Simulation summary

Calculations on Th2Sb2SeS (space group P21/m, No. 11) (at 3 GPa) with r²SCAN+rVV10 yield a density of states within about 0.4 eV of the Fermi energy of 0.500 states/eV per atom.

Calculations on In2GaP2Sb (space group P3m1) with r²SCAN yield a density of states within about 0.2 eV of the Fermi energy of 0.070 states/eV per atom.

Calculations on BiPbGeTaO6 (space group F-43m, No. 216) with PET-OMat-S (machine-learned potential) yield a lowest zone-center optical phonon frequency (negative if imaginary) of -236.5 cm^-1.

Calculations on Al3AsSb2 (space group Imm2) with MS2 yield a theoretical bandgap energy of 1.43 eV.

Calculations on CrTiHfN3 (space group P3m1) with PBEsol yield a total magnetic moment per atom of 0.00 μB per atom.

Calculations on SnSi3 (space group P3m1, No. 156) (+1.6% uniaxial strain along [11-20], other dimensions held) with GFN1-xTB (tight binding) yield a strain energy per atom of 2.152 meV/atom and a uniaxial normal stress (compression negative) of 1.791 GPa.

Calculations on Cu2CdTiS4 (space group I-42m) (-2.25% biaxial strain in the (110) plane) with PBE yield a theoretical bandgap energy of 0.61 eV.

Calculations on NaCl-type RbBr (-2% uniaxial strain along [001]) with PBE+D3(BJ) yield a mean atomic volume of 39.6 Å^3/atom. Measurements on unstrained RbBr (Fm-3m) find a volume of 40.65 Å³/atom (diffraction).